Relaxed structures from a DFT study of Si on Zr's site in ZrO2 (P21/c); neutral, Si relaxed off the site

They can include metastable forms, forms that only their symmetry keeps from distorting, and reference structures, such as a clean host or a free molecule. Many lattices were held, and may come from another functional.

A supercell with the defect (48 O, 1 Si and 23 Zr atoms), relaxed in r2SCAN:
72
Lattice="6.0116 -5.229 -5.2649 6.0116 5.229 -5.2649 9.4467 0 5.2437" pbc="T T T"
Si 13.48 0.143 -9.063
O 11.145 1.425 -7.93
O 11.704 -1.464 -7.647
O 13.541 0.707 -7.442
O 8.476 0.851 -7.067
Zr 10.269 -0.227 -6.801
Zr 15.442 -0.229 -6.798
Zr 7.411 2.389 -6.395
O 14.215 -1.706 -6.096
O 9.117 3.474 -6.08
O 9.025 -1.743 -6.005
O 10.932 1.239 -5.358
O 16.058 1.254 -5.434
O 16.571 -1.266 -5.173
O 6.252 -1.185 -5.167
O 11.382 -1.306 -5.09
O 6.43 4.458 -4.768
O 13.318 1.592 -4.637
O 8.014 -3.7 -4.52
O 8.136 1.767 -4.439
Zr 9.809 -2.398 -4.162
Zr 14.991 -2.394 -4.192
Zr 9.906 2.769 -4.187
Zr 14.931 2.825 -4.18
Zr 4.736 2.917 -4.079
Zr 6.924 0.241 -3.755
Zr 17.209 0.232 -3.767
Zr 12.083 0.196 -3.746
O 8.758 4.385 -3.536
O 8.628 -0.911 -3.443
O 13.783 -0.925 -3.42
O 18.89 -0.905 -3.416
O 10.456 -3.892 -2.772
O 5.361 1.298 -2.762
O 10.538 1.332 -2.753
O 15.647 1.357 -2.802
O 16.105 -1.342 -2.551
O 5.869 -1.336 -2.546
O 10.959 -1.343 -2.506
O 10.98 3.885 -2.505
O 12.803 -4.32 -1.872
O 2.548 0.901 -1.853
O 12.915 1 -1.91
O 7.702 0.886 -1.829
Zr 4.262 -0.238 -1.555
Zr 9.393 -0.233 -1.526
Zr 14.565 -0.195 -1.532
Zr 6.448 -2.894 -1.213
Zr 16.765 -2.834 -1.176
Zr 11.642 -2.81 -1.109
Zr 6.476 2.362 -1.095
Zr 11.72 2.414 -1.089
O 8.216 -1.807 -0.887
O 13.265 -1.588 -0.792
O 13.504 3.58 -0.734
O 15.045 -3.679 -0.371
O 10.142 1.28 -0.166
O 4.909 1.241 -0.116
O 15.262 1.405 -0.136
O 5.444 -1.319 0.088
O 10.486 -1.281 0.15
O 12.375 -3.493 0.78
O 7.273 1.699 0.797
O 12.47 1.748 0.79
Zr 14.157 -2.427 1.085
Zr 6.049 0.211 1.506
Zr 11.257 0.22 1.498
O 7.754 -0.918 1.828
O 12.933 -0.91 1.826
O 9.674 1.336 2.418
O 10.103 -1.311 2.844
Zr 8.561 -0.1 3.754

A supercell with the defect (96 O, 1 Si and 47 Zr atoms), relaxed in r2SCAN:
144
Lattice="-4.2939 10.4579 -5.2507 -4.2939 -10.4579 -5.2507 -6.8705 0 10.5227" pbc="T T T"
O -8.908 -1.456 -7.634
O -7.08 0.716 -7.409
O -6.915 -4.308 -7.091
Zr -10.342 -0.194 -6.777
Zr -8.165 2.352 -6.438
Zr -8.132 -2.842 -6.33
O -6.395 -1.704 -6.064
O -6.373 3.424 -6.149
O -4.711 -8.922 -5.575
O -4.54 -3.935 -5.367
O -4.541 1.262 -5.405
O -4.491 6.589 -5.36
O -9.686 1.27 -5.327
O -9.216 -1.269 -5.082
O -7.294 1.614 -4.599
O -7.347 -3.487 -4.416
O -7.318 7.011 -4.393
Zr -5.652 2.819 -4.194
Zr -5.613 -7.65 -4.143
Zr -10.784 -2.392 -4.138
Zr -5.619 -2.396 -4.13
Zr -5.584 8.144 -4.059
Zr -8.525 -5.015 -3.72
Zr -3.405 -5.004 -3.732
Zr -8.537 0.21 -3.726
Zr -3.385 0.226 -3.726
Zr -8.535 5.463 -3.731
Zr -3.399 5.466 -3.728
O -6.843 4.311 -3.464
O -6.801 -6.087 -3.419
O -11.97 -0.884 -3.416
O -6.804 -0.896 -3.413
O -4.976 1.348 -2.771
O -5.162 -9.007 -2.651
O -10.107 -3.887 -2.727
O -4.937 -3.861 -2.723
O -10.109 1.345 -2.73
O -4.976 6.527 -2.747
O -4.446 -6.537 -2.518
O -9.635 -1.34 -2.483
O -4.446 -1.333 -2.484
O -9.639 3.886 -2.506
O -4.498 3.887 -2.53
O -7.773 -4.344 -1.794
O -2.606 -4.33 -1.788
O -12.936 0.892 -1.824
O -7.761 0.91 -1.842
O -2.663 0.889 -1.816
O -7.79 6.1 -1.814
Zr -6.041 -5.444 -1.523
Zr -11.215 -0.211 -1.516
Zr -6.04 -0.213 -1.521
Zr -6.058 5.008 -1.531
Zr -8.952 -2.826 -1.098
Zr -3.749 -2.8 -1.059
Zr -8.974 2.39 -1.102
Zr -3.831 2.426 -1.104
Zr -8.969 7.625 -1.084
O -7.247 -6.951 -0.796
O -12.356 -1.755 -0.808
O -7.235 -1.721 -0.792
O -7.264 3.5 -0.81
O -2.171 3.588 -0.804
O -7.267 8.727 -0.782
O -1.937 -1.7 -0.742
O -10.537 -3.957 -0.107
O -5.341 -3.944 -0.11
O -10.559 1.267 -0.102
O -5.414 1.282 -0.126
O -10.55 6.485 -0.103
O -5.397 6.493 -0.107
O -10.072 -6.488 0.116
O -4.898 -6.514 0.098
O -10.043 -1.273 0.142
O -4.897 -1.259 0.13
O -10.094 3.936 0.134
O -4.935 3.969 0.113
O -15.042 -0.772 0.506
O -8.214 -8.717 0.817
O -13.348 -3.46 0.834
O -8.207 -3.497 0.83
O -13.451 1.533 0.771
O -8.226 1.728 0.812
O -3.105 1.77 0.818
O -8.222 6.956 0.83
Zr -6.477 -7.626 1.101
Zr -11.581 -2.447 1.097
Zr -6.479 -2.39 1.119
Zr -11.662 2.825 1.112
Zr -6.494 2.835 1.099
Zr -9.388 -5.021 1.539
Si -14.018 0.149 1.491
Zr -9.406 0.221 1.534
Zr -4.26 0.245 1.534
Zr -9.413 5.44 1.516
O -7.685 -6.127 1.847
O -7.69 -0.886 1.836
O -2.555 -0.856 1.829
O -12.733 -0.841 1.752
O -12.84 4.33 1.831
O -7.681 4.348 1.822
O -10.951 -3.889 2.523
O -5.83 -3.894 2.514
O -11.011 1.342 2.515
O -5.855 1.352 2.507
O -10.966 6.565 2.521
O -10.517 -6.573 2.738
O -10.505 3.877 2.738
O -5.34 3.885 2.74
O -10.527 -1.347 2.784
O -5.368 -1.348 2.765
O -10.506 9.127 2.867
O -8.64 6.104 3.444
O -8.645 -4.364 3.469
O -8.668 0.876 3.451
O -3.552 0.854 3.466
Zr -6.923 -0.219 3.748
Zr -12.073 5.016 3.744
Zr -6.894 5.003 3.722
Zr -6.925 -5.463 3.75
Zr -12.089 -5.442 3.752
Zr -12.06 -0.234 3.761
Zr -9.885 -8.064 4.124
Zr -9.837 2.402 4.148
Zr -9.767 7.6 4.149
Zr -9.821 -2.838 4.182
Zr -4.674 2.393 4.151
O -8.11 3.5 4.434
O -8.138 -6.984 4.501
O -8.111 -1.728 4.477
O -6.255 1.275 5.128
O -10.913 -6.451 5.376
O -10.926 -1.263 5.396
O -5.789 -1.278 5.416
O -10.958 3.989 5.367
O -9.075 -3.477 6.103
O -9.097 1.763 6.073
Zr -7.356 2.848 6.347
Zr -7.358 -2.373 6.413
Zr -5.094 0.227 6.778
O -8.516 -0.841 7.107
O -8.541 4.365 7.068
O -6.665 1.344 7.717
Zr -7.764 -0.099 9.048

A supercell with the defect (48 O, 1 Si and 23 Zr atoms), relaxed in HSE06:
72
Lattice="6.0068 -5.2037 -5.2576 6.0068 5.2037 -5.2576 9.4308 0 5.2269" pbc="T T T"
Si 13.46 0.145 -9.052
O 11.131 1.429 -7.918
O 11.669 -1.451 -7.631
O 13.528 0.725 -7.443
O 8.469 0.87 -7.078
Zr 10.245 -0.216 -6.796
Zr 15.416 -0.22 -6.796
Zr 7.4 2.386 -6.387
O 14.183 -1.674 -6.078
O 9.09 3.483 -6.059
O 8.999 -1.713 -5.985
O 10.921 1.242 -5.356
O 16.039 1.258 -5.438
O 16.537 -1.253 -5.172
O 6.229 -1.17 -5.159
O 11.354 -1.293 -5.081
O 6.412 4.436 -4.751
O 13.301 1.581 -4.648
O 8.011 -3.69 -4.532
O 8.136 1.742 -4.458
Zr 9.789 -2.379 -4.163
Zr 14.962 -2.374 -4.197
Zr 9.886 2.762 -4.191
Zr 14.901 2.818 -4.186
Zr 4.722 2.913 -4.074
Zr 17.182 0.238 -3.769
Zr 6.912 0.247 -3.75
Zr 12.064 0.203 -3.744
O 8.729 4.352 -3.516
O 8.601 -0.918 -3.425
O 13.75 -0.926 -3.407
O 18.848 -0.907 -3.409
O 10.44 -3.869 -2.778
O 5.356 1.298 -2.764
O 10.526 1.332 -2.759
O 15.626 1.357 -2.812
O 16.07 -1.325 -2.555
O 5.846 -1.319 -2.545
O 10.93 -1.327 -2.505
O 10.954 3.876 -2.505
O 12.785 -4.275 -1.895
O 2.548 0.923 -1.87
O 12.899 1.016 -1.929
O 7.696 0.909 -1.849
Zr 4.246 -0.227 -1.561
Zr 9.37 -0.224 -1.533
Zr 14.535 -0.185 -1.542
Zr 6.43 -2.871 -1.213
Zr 16.736 -2.81 -1.184
Zr 11.622 -2.786 -1.112
Zr 6.461 2.36 -1.095
Zr 11.7 2.41 -1.094
O 8.185 -1.773 -0.874
O 13.234 -1.562 -0.786
O 13.471 3.586 -0.73
O 15.025 -3.653 -0.386
O 10.127 1.283 -0.176
O 4.903 1.243 -0.123
O 15.243 1.413 -0.149
O 5.42 -1.307 0.084
O 10.456 -1.268 0.144
O 12.36 -3.485 0.753
O 7.264 1.684 0.774
O 12.455 1.733 0.762
Zr 14.127 -2.409 1.069
Zr 6.033 0.217 1.499
Zr 11.236 0.229 1.488
O 7.726 -0.917 1.83
O 12.895 -0.913 1.826
O 9.659 1.338 2.402
O 10.072 -1.294 2.837
Zr 8.533 -0.09 3.73

A supercell with the defect (48 O, 1 Si and 23 Zr atoms), relaxed in PBEsol:
72
Lattice="5.9911 -5.2155 -5.237 5.9911 5.2155 -5.237 9.3928 0 5.191" pbc="T T T"
Si 13.38 0.155 -9.003
O 11.126 1.411 -7.908
O 11.691 -1.433 -7.639
O 13.491 0.712 -7.37
O 8.446 0.849 -7.021
Zr 10.236 -0.226 -6.775
Zr 15.377 -0.225 -6.775
Zr 7.369 2.382 -6.36
O 14.159 -1.711 -6.09
O 9.076 3.46 -6.066
O 8.993 -1.744 -5.997
O 15.972 1.258 -5.406
O 10.874 1.248 -5.339
O 16.503 -1.252 -5.172
O 11.332 -1.29 -5.09
O 6.232 -1.182 -5.148
O 6.378 4.441 -4.787
O 13.241 1.628 -4.596
O 7.959 -3.663 -4.48
O 8.085 1.783 -4.41
Zr 9.76 -2.381 -4.151
Zr 14.925 -2.374 -4.191
Zr 9.856 2.781 -4.176
Zr 14.871 2.838 -4.171
Zr 4.716 2.919 -4.069
Zr 17.12 0.245 -3.766
Zr 12.017 0.211 -3.739
Zr 6.879 0.254 -3.737
O 8.699 4.384 -3.528
O 8.587 -0.885 -3.449
O 13.724 -0.894 -3.441
O 18.808 -0.881 -3.439
O 10.397 -3.873 -2.76
O 15.563 1.362 -2.793
O 5.322 1.314 -2.74
O 10.474 1.34 -2.745
O 16.033 -1.332 -2.569
O 5.84 -1.326 -2.543
O 10.908 -1.336 -2.522
O 10.925 3.88 -2.52
O 12.725 -4.325 -1.857
O 12.833 0.978 -1.897
O 2.52 0.888 -1.826
O 7.65 0.877 -1.814
Zr 4.239 -0.232 -1.55
Zr 9.349 -0.229 -1.536
Zr 14.495 -0.196 -1.549
Zr 6.411 -2.876 -1.207
Zr 16.67 -2.827 -1.193
Zr 11.573 -2.803 -1.12
Zr 6.434 2.364 -1.098
Zr 11.649 2.409 -1.103
O 8.179 -1.803 -0.905
O 13.206 -1.601 -0.828
O 13.435 3.551 -0.779
O 14.959 -3.671 -0.384
O 10.075 1.283 -0.174
O 15.171 1.392 -0.153
O 4.869 1.249 -0.116
O 5.411 -1.298 0.07
O 10.44 -1.266 0.116
O 12.299 -3.459 0.773
O 7.218 1.725 0.798
O 12.39 1.768 0.78
Zr 14.086 -2.407 1.05
Zr 6.005 0.226 1.487
Zr 11.187 0.233 1.469
O 7.716 -0.885 1.785
O 12.871 -0.88 1.771
O 9.607 1.341 2.393
O 10.049 -1.308 2.785
Zr 8.514 -0.102 3.712
